Task: estimate the PBE+D3(BJ) result for ScSbSeTe2 (R3m) ((0001) biaxial strain, ε = -2%).
Answer: unit cell dimension a 3.975 Å, c 29.65 Å, mass per unit volume 6.150 g cm⁻³, average nearest-neighbor distance 2.843 Å, shortest Se–neighbor distance in the first coordination shell 2.765 Å and d_max from Se to its first coordination shell 3.108 Å

Task: estimate the DFT (PBEsol) result for wurtzite CdTe (P63mc).
Answer: unit cell dimension a 4.569 Å, c 7.495 Å, mass per unit volume 5.884 g cm⁻³, average nearest-neighbor distance 2.801 Å, shortest Cd–neighbor distance in the first coordination shell 2.801 Å and d_max from Cd to its first coordination shell 2.806 Å
Experiment gives it a = 4.57, c = 7.47 Å (hexagonal) and a density of 5.9 g/cm³ (wurtzite, 300 K).

Q: What does r2SCAN meta-GGA give for CdHgZn2S4 (P3m1) ((0001) biaxial strain, ε = -1%)?
A: The unit cell dimension a is 3.927 Å, the c is 13.33 Å, the mass per unit volume is 5.335 g cm⁻³, the average nearest-neighbor distance is 2.401 Å, the shortest Zn–neighbor distance in the first coordination shell is 2.318 Å and the d_max from Zn to its first coordination shell is 2.382 Å.

Task: estimate the DFT (PBE) result for RuNiCu (I4mm).
Answer: unit cell dimension a 2.588 Å, c 11.06 Å, mass per unit volume 10.01 g cm⁻³, average nearest-neighbor distance 2.547 Å, shortest Cu–neighbor distance in the first coordination shell 2.566 Å and d_max from Cu to its first coordination shell 2.692 Å

Q: What does DFT (PBEsol) give for V2CN (P-3m1) (uniaxial [0001] strain of +1%)?
A: The unit cell dimension a is 2.768 Å, the c is 10.59 Å, the mass per unit volume is 6.046 g cm⁻³, the average nearest-neighbor distance is 2.072 Å, the shortest V–neighbor distance in the first coordination shell is 2.064 Å and the d_max from V to its first coordination shell is 2.083 Å.

Q: What does PBE+U give for K2Ni2Ge2O7 (P-31m)?
A: The unit cell dimension a is 5.242 Å and the c is 6.805 Å.

Q: What does DFT (PBE) give for ordered Ge0.25Si0.75 (R3m) ((0001) biaxial strain, ε = +3%)?
A: The unit cell dimension a is 4.037 Å, the c is 18.99 Å, the mass per unit volume is 2.916 g cm⁻³, the average nearest-neighbor distance is 2.404 Å, the shortest Ge–neighbor distance in the first coordination shell is 2.438 Å and the d_max from Ge to its first coordination shell is 2.461 Å.

Q: What does DFT (PBEsol) give for SiO2 (Pna2_1) (uniaxial [010] strain of +2.4%)?
A: The unit cell dimension a is 5.116 Å, the unit cell dimension b is 7.238 Å, the c is 5.066 Å, the mass per unit volume is 2.128 g cm⁻³, the average nearest-neighbor distance is 1.619 Å and the shortest O–neighbor distance in the first coordination shell is 1.619 Å.
As measured, unstrained SiO2 (amorphous, fused quartz fiber) has a density of 2.2 g/cm³.

Q: What does DFT (PBE) give for LiScF4 (R-3m) (at 2.5 GPa)?
A: The unit cell dimension a is 3.690 Å, the c is 16.86 Å, the mass per unit volume is 3.204 g cm⁻³, the average nearest-neighbor distance is 2.104 Å, the shortest Sc–neighbor distance in the first coordination shell is 1.984 Å and the d_max from Sc to its first coordination shell is 2.195 Å.

Task: estimate the DFT (PBEsol) result for ZrAgGe (I4/mmm) (uniaxial [110] strain of +1%).
Answer: unit cell dimension a 3.894 Å, c 14.26 Å, mass per unit volume 8.348 g cm⁻³, average nearest-neighbor distance 2.719 Å, shortest Ge–neighbor distance in the first coordination shell 2.709 Å and d_max from Ge to its first coordination shell 2.811 Å

Task: estimate the r2SCAN meta-GGA result for AuIn4 (Ccce).
Answer: unit cell dimension a 6.429 Å, unit cell dimension b 12.07 Å, c 6.425 Å, mass per unit volume 8.744 g cm⁻³, average nearest-neighbor distance 2.860 Å and shortest Au–neighbor distance in the first coordination shell 2.860 Å

Task: estimate the r2SCAN meta-GGA result for PtPdTe4 (P2_1/c) (uniaxial [001] strain of -1.2%).
Answer: unit cell dimension a 6.708 Å, unit cell dimension b 6.692 Å, c 6.563 Å, mass per unit volume 9.154 g cm⁻³, average nearest-neighbor distance 2.726 Å and shortest Te–neighbor distance in the first coordination shell 2.723 Å

Task: estimate the DFT-LDA result for a sheet of BN.
Answer: unit cell dimension a 2.491 Å, average nearest-neighbor distance 1.438 Å and vertical distance between the top and bottom atoms 0.000 Å

Task: estimate the r2SCAN meta-GGA result for LaIr3 (R-3m) (at 12 GPa).
Answer: unit cell dimension a 5.294 Å, c 26.17 Å, mass per unit volume 16.84 g cm⁻³, average nearest-neighbor distance 2.717 Å, shortest La–neighbor distance in the first coordination shell 3.057 Å and d_max from La to its first coordination shell 3.670 Å
As measured, LaIr3 (rhombohedral PuNi3 type, R-3m) at ambient pressure has a = 5.32, c = 26.34 Å (hexagonal setting, diffraction).

Q: What does PBE+U give for BaCr2Ta2O9 (Cmc2_1)?
A: The unit cell dimension a is 24.48 Å, the unit cell dimension b is 5.607 Å and the c is 5.575 Å.

Task: estimate the DFT (PBEsol) result for Ag2Ge2O3 (R-3m).
Answer: unit cell dimension a 5.587 Å, c 11.03 Å, mass per unit volume 6.832 g cm⁻³, average nearest-neighbor distance 2.084 Å, shortest Ag–neighbor distance in the first coordination shell 2.446 Å and d_max from Ag to its first coordination shell 2.794 Å

Task: estimate the DFT (PBE) result for TiWAl4 (Amm2).
Answer: unit cell dimension a 4.049 Å, unit cell dimension b 3.852 Å, c 11.96 Å, mass per unit volume 6.048 g cm⁻³ and average nearest-neighbor distance 2.689 Å

Task: estimate the DFT (PBEsol) result for YFe3 (R-3m) ((0001) biaxial strain, ε = +1%).
Answer: unit cell dimension a 5.031 Å, c 23.66 Å, mass per unit volume 7.389 g cm⁻³, average nearest-neighbor distance 2.529 Å, shortest Y–neighbor distance in the first coordination shell 2.900 Å and d_max from Y to its first coordination shell 3.359 Å
In the lab, unstrained YFe3 (PuNi3 type, R-3m) shows a = 5.133, c = 24.6 Å.

Q: What does DFT (PBEsol) give for ScIn3Al2N6 (P3m1) (uniaxial [0001] strain of +1.5%)?
A: The unit cell dimension a is 3.370 Å, the c is 16.67 Å, the mass per unit volume is 5.342 g cm⁻³, the average nearest-neighbor distance is 2.013 Å, the shortest In–neighbor distance in the first coordination shell is 2.110 Å and the d_max from In to its first coordination shell is 2.205 Å.

Q: What does DFT (PBEsol) give for SnGe6Si (R3m) (+2% biaxial strain in the (11-20) plane)?
A: The unit cell dimension a is 4.124 Å, the c is 40.67 Å, the mass per unit volume is 4.919 g cm⁻³, the average nearest-neighbor distance is 2.485 Å, the shortest Sn–neighbor distance in the first coordination shell is 2.555 Å and the d_max from Sn to its first coordination shell is 2.686 Å.

Q: What does DFT (PBEsol) give for InGaAl2O6 (Cm) ((010) biaxial strain, ε = -1.5%)?
A: The unit cell dimension a is 12.16 Å, the unit cell dimension b is 3.103 Å, the c is 5.770 Å, the mass per unit volume is 5.237 g cm⁻³, the average nearest-neighbor distance is 1.840 Å and the shortest Ga–neighbor distance in the first coordination shell is 1.811 Å.

Q: What does DFT (PBE) give for Cr3Si-type Nb3Os?
A: The unit cell dimension a is 5.157 Å, the mass per unit volume is 11.35 g cm⁻³, the average nearest-neighbor distance is 2.655 Å, the shortest Os–neighbor distance in the first coordination shell is 2.883 Å and the d_max from Os to its first coordination shell is 2.883 Å.
As measured, Nb3Os (Pm-3n) has a = 5.121 Å (A15) and a density of 11.59 g/cm³.

Task: estimate the r2SCAN meta-GGA result for Ru2CoNiSi8 (Cm) (uniaxial [001] strain of -3%).
Answer: unit cell dimension a 12.58 Å, unit cell dimension b 3.803 Å, c 6.764 Å, mass per unit volume 5.609 g cm⁻³, average nearest-neighbor distance 2.289 Å and shortest Ni–neighbor distance in the first coordination shell 2.268 Å

Q: What does r2SCAN meta-GGA give for Pt3Pd3GeSi2 (P-62m) ((0001) biaxial strain, ε = +2.4%)?
A: The unit cell dimension a is 6.603 Å, the c is 3.567 Å, the mass per unit volume is 12.74 g cm⁻³, the average nearest-neighbor distance is 2.473 Å, the shortest Pd–neighbor distance in the first coordination shell is 2.577 Å and the d_max from Pd to its first coordination shell is 2.913 Å.